Ti4NbGe3 in P-31m by r²SCAN → formation energy per atom -0.71 eV atom⁻¹
Ba2PrInSe5 in Cmc21 by HSE (remark: 4f levels left out) → computed lowest direct bandgap 1.90 eV
Y2AuGa3 in P3m1 by r²SCAN → net spin moment 0.00 μB per atom
LiMgVO4(0 1 1) in Cmcm by LDA → surface energy γ 0.92 J m⁻²
BaCa2Y6O12 in P-6 by r²SCAN → formation energy per atom -3.61 eV atom⁻¹
Nb4GaC3 in P63/mmc by r²SCAN → r2SCAN resistivity of a square wire of width 8 nm at room temperature, including any spin-orbit correction 46.8 μΩ-cm, electron transport relaxation time τ_tr at room temperature (Drude model, r2SCAN, incl. any SOC correction) 11.3 fs, Ziman resistivity ρ_e-ph at T = 77 K (r²SCAN plus SOC correction, if any) 3.60 μΩ-cm, Drude plasma energy at the r2SCAN level, with any correction for the spin-orbit interaction 3.50 eV, r2SCAN phonon-limited temperature coefficient of resistivity α at room temperature with any correction for spin-orbit coupling 0.427 % per K, ρ_max/ρ_min over directions (r2SCAN, SOC-corrected where applicable) 1.96
Zn3BeTe4(1 1 0) in I-42m by r²SCAN+rVV10 → surface energy γ 0.47 J m⁻²
CuGaTeSe in Cc by r²SCANh → computed lowest direct bandgap 1.28 eV, computed energy gap including spin-orbit interaction 1.18 eV, D_calc 5.78 g/cm³, E_hull (compound itself excluded from the hull) 15 meV atom⁻¹ [experimental value: CuGaTeSe (I-42d): band gap 1.5 eV (film, optical transmittance and reflectance), band gap 1.4 eV (film, optical transmittance and reflectance)]
ErNi3Al9(11-26) in R32, no spin by r²SCAN → surface energy γ 1.81 J m⁻²
Nb2NiSi2 in Immm by r²SCAN → r2SCAN λ⟨ω²⟩ with spin-orbit correction where applied 129 meV², logarithmic average phonon frequency ω_log 23.2 meV
Sr3GaGe3 in Imm2 by r²SCAN → wavenumber of the lowest optical phonon at the Γ point 55 1/cm, ω_max(Γ) without LO-TO splitting 240 1/cm
CrB-type VB in Cmcm by r²SCAN → r2SCAN resistivity of a square wire of width 8 nm at room temperature, including any spin-orbit correction 22.4 μΩ-cm, electron transport relaxation time τ_tr at room temperature (Drude model, r2SCAN, incl. any SOC correction) 28.1 fs, Ziman resistivity ρ_e-ph at T = 77 K (r²SCAN plus SOC correction, if any) 0.36 μΩ-cm, Drude plasma energy at the r2SCAN level, with any correction for the spin-orbit interaction 4.15 eV, r2SCAN phonon-limited temperature coefficient of resistivity α at room temperature with any correction for spin-orbit coupling 0.494 % per K, resistivity anisotropy ρ_max/ρ_min 1.53
K2AgSb in Cmcm by r²SCAN's bands fitted to HSE06's (with spin-orbit coupling) → band gap used in the calculation (HSE06 with spin-orbit coupling) 1.67 eV
ThB12 in Fm-3m by r²SCAN → D_calc 5.48 g/cm³, E_hull (compound itself excluded from the hull) 27 meV atom⁻¹, E_coh per atom 6.43 eV atom⁻¹, density of states at the Fermi level 0.12 per eV per atom
AgMg2AlTe4 in I-42m by G0W0 from r²SCAN, with spin-orbit coupling where it matters, averaged at 300 K, over all directions → average electron effective mass (G0W0) 0.168 m₀
YThCo4B4 in P4/mmm, (103) surface, no spin by r²SCAN → workfunction 3.72 eV